Crystal & Symmetry & Theory & Remark & Result & expt. \\
\hline
Ni2ZrAl & Fm-3m & rev-vdW-DF2 & - & spin moment of nickel 0.00 Bohr magnetons & - \\
double perovskite barium nickel tungstate & - & r²SCAN+D4 & - & spin moment of nickel 1.68 Bohr magnetons & ordered moment 2.3 μB (perovskite, for Ni, neutron diffraction) \\
monoclinic TaNi3 & - & rev-vdW-DF2 & - & spin moment of nickel 0.00 Bohr magnetons & - \\
Ni2VGa & Fm-3m & LAK & - & spin moment of nickel 0.00 Bohr magnetons; spin moment of vanadium 0.00 Bohr magnetons & - \\
pyrite-type NiS2 & Pa-3 & vdW-DF-cx & - & spin moment of nickel 0.41 Bohr magnetons & ordered moment 1.205 μB (for Ni, 1.5 K, time-of-flight neutron powder diffraction) \\
perovskite potassium nickel trifluoride & - & optB88-vdW & - & spin moment of nickel 1.54 Bohr magnetons & ordered moment 2.2 μB (cubic, for Ni, 4.2 K) \\
nickel sulphate (NiSO4) & Cmcm & LAK & - & spin moment of nickel 1.73 Bohr magnetons & ordered moment 2.1 μB (CrVO4 type, for Ni, neutron diffraction) \\
6H-B phase of Ba3NiSb2O9 & - & r²SCAN+U & - & spin moment of nickel 1.68 Bohr magnetons & - \\
CdCl2-type nickel dichloride & - & B3LYP & it relaxed far from the starting structure & spin moment of nickel 1.65 Bohr magnetons & ordered moment 2.11 μB (CdCl2 type, for Ni) \\
trinickel tetrasulfide (Ni3S4) & Fd-3m & HSEsol & - & spin moment of nickel 1.27 Bohr magnetons & - \\
calcite-type nickel(II) carbonate & - & optB88-vdW & - & spin moment of nickel 1.54 Bohr magnetons & ordered moment 1.9 μB (for Ni, at 4.5 K, by neutron diffraction, on a powder) \\
cubic nickel chromite & - & PBE+D3 & D3 may have made this false & spin moment of nickel 1.29 Bohr magnetons; spin moment of chromium 2.25 Bohr magnetons & NiCr2O4 (Fddd): ordered moment 1.83 μB (for Ni, 2 K, neutron powder diffraction), ordered moment 1.49 μB (for Cr, 2 K, neutron powder diffraction) \\
Ni3(BO3)2 & Pnnm & r²SCANh & - & spin moment of nickel 1.71 Bohr magnetons & - \\
LaNi12B6 & Cmc21 & rev-vdW-DF2 & - & spin moment of nickel 0.00 Bohr magnetons & - \\
L21 Ni2HfAl & - & BLYP & - & spin moment of nickel 0.00 Bohr magnetons & - \\
infinite-layer LaNiO2 & - & revTPSS & - & spin moment of nickel 0.77 Bohr magnetons & - \\
β-nickel monosulfide & - & PBE & - & spin moment of nickel 0.00 Bohr magnetons & NiS (P63/mmc): ordered moment 1.5 μB (for Ni, just below the first-order magnetic transition) \\
ilmenite nickel titanium oxide & - & MS2 & - & spin moment of nickel 1.61 Bohr magnetons & ordered moment 2.25 μB (for Ni) \\
Heusler Ni2MnSn & Fm-3m & r²SCANh & - & spin moment of nickel 0.32 Bohr magnetons; spin moment of manganese 4.05 Bohr magnetons & - \\
nickel(II) tungstate (NiWO4) & P2/c & vdW-DF2 & - & spin moment of nickel 1.54 Bohr magnetons & ordered moment 2.25 μB (for Ni, by neutron diffraction, on a single crystal) \\
dwornikite (NiSO4·H2O) & - & vdW-DF-cx & - & spin moment of nickel 1.58 Bohr magnetons & - \\
trinickel phosphide (Ni3P) & I-4 & vdW-DF3-opt2 & - & spin moment of nickel 0.00 Bohr magnetons & - \\
pyrite-type NiSe2 & Pa-3 & BEEF-vdW & - & spin moment of nickel 0.00 Bohr magnetons & - \\
NiO & Fm-3m & r²SCAN+D4 & - & spin moment of nickel 1.57 Bohr magnetons & ordered moment 2.2 μB (for Ni, 300 K, magnetic X-ray scattering) \\